Ta2O5 (space group Pmmn), (010) surface, 19.5 Å film / GGA-PBEsol / electron affinity χ: 4.73 eV; vs experimental value: Ta2O5 (phase not stated): electron affinity 3.3 eV
BaWO4 (110) (space group I4_1/amd), 8.5 Å thick film / GGA-PBEsol / electron affinity χ: 2.90 eV
Ge2Sb2Te5 (010) (space group Cm), 6.0 Å thick film / GGA-PBEsol / electron affinity χ: 3.86 eV
SnGe3S4, two-dimensional crystal / rSCAN (remark: doubtful: it relaxed to a cell whose proportions differ from the given one's by over 8%) / electron affinity χ: 3.50 eV
Zn2SSe (010) (space group Cm), 7.8 Å thick film / PBE0@PBE / electron affinity χ: 2.87 eV
MgCd3S4 (010) (space group P2_1/m), 9.5 Å thick film / r²SCAN / electron affinity χ: 4.69 eV
In2GaP3 (100) (space group I-4m2), 4.1 Å thick film / PBE+D3 / electron affinity χ: 3.70 eV
Na4SnS4 (001) (space group P-42_1c), 10.5 Å thick film / GGA-PBE / electron affinity χ: 3.81 eV
Cd2HgSSe2 (100) (space group Imm2), 6.4 Å thick film / PBE+D3 / electron affinity χ: 4.31 eV
alpha-SnO (space group P4/nmm), two-dimensional crystal, 1L / r²SCAN+D3(BJ) / electron affinity χ: 2.32 eV; vs experimental value: SnO (P4/nmm): electron affinity 3.8 eV (printed film about 4 nm thick, UPS)
PbSbO2Br (100) (space group I4mm), 5.9 Å thick film / GGA-PBE / electron affinity χ: 4.07 eV
Cd2ZnCl6 (space group C2/m), two-dimensional crystal, 1L / PBE+D3(BJ) / electron affinity χ: 3.86 eV
Sn3S2Se4 (space group C2/m), two-dimensional crystal, 1L / PBE+D3(BJ) / electron affinity χ: 5.19 eV
W2MoTeS3Se2, two-dimensional crystal / revTPSS (remark: doubtful) / electron affinity χ: 3.42 eV
In2AlAs3 (space group Cc), (010) surface, 6.4 Å film / GGA-PBE / electron affinity χ: 4.59 eV
SiP (space group C2/m), two-dimensional crystal, number of layers: 2 / r²SCAN / electron affinity χ: 3.99 eV
NiNbO4 (001) (space group P2/c), 9.9 Å thick film / GGA-PBEsol / electron affinity χ: 6.71 eV
3R-MoSe2, two-dimensional crystal, number of layers: 3 / r²SCAN+rVV10 (remark: doubtful) / electron affinity χ: 4.20 eV
GeSiN2O (010) (space group Cc), 5.6 Å thick film / PBE+D3(BJ) / electron affinity χ: 4.32 eV
Pb3SSeTe (11-20) (space group P3m1), 8.7 Å thick film / GGA-PBE / electron affinity χ: 3.60 eV
α-MgCl2 (space group R-3m), sheet, 1 layer / revPBE+D3(BJ) / electron affinity χ: 1.94 eV
TiSnS4 (space group Cm), two-dimensional crystal, 1L / PBE+D3(BJ) / electron affinity χ: 6.29 eV
monoclinic InSe (space group C2/m), two-dimensional crystal, 1L / PBE+D3(BJ) / electron affinity χ: 3.70 eV; vs experimental value: InSe (layered, R3m): electron affinity 4.45 eV (few layers)
Ti2SeS (100) (space group Imm2), 6.6 Å thick film / GGA-PBEsol / electron affinity χ: 3.85 eV
2H-GaSb (10-10), 7.6 Å thick film / GGA-PBE / electron affinity χ: 4.03 eV; vs experimental value: GaSb (zincblende, F-43m): electron affinity 4.03 eV (298 K)
GaN, (110)-cut slab, ≈11 Å thick, Ga → In substitution at the outermost Ga sites / GGA-PBEsol / electron affinity χ: 4.53 eV
TlGaSSe, two-dimensional crystal / DFT-LDA (remark: doubtful) / electron affinity χ: 4.96 eV
Pt2S3Te, two-dimensional crystal / DFT-LDA (remark: doubtful) / electron affinity χ: 5.06 eV
InGaAl2P4 (space group Cm), (010) surface, 4.0 Å film / HSE06@PBE / electron affinity χ: 3.45 eV
CdI2-type SnSe2, two-dimensional crystal, number of layers: 2 / HSE03 / electron affinity χ: 5.22 eV; vs experimental value: SnSe2 (P-3m1): electron affinity 5.18 eV (n-type)
HfSSe (space group P3m1), two-dimensional crystal, 1L / PBE+D3(BJ) / electron affinity χ: 5.00 eV
V2MoO8, two-dimensional crystal / PW91 (remark: doubtful) / electron affinity χ: 7.20 eV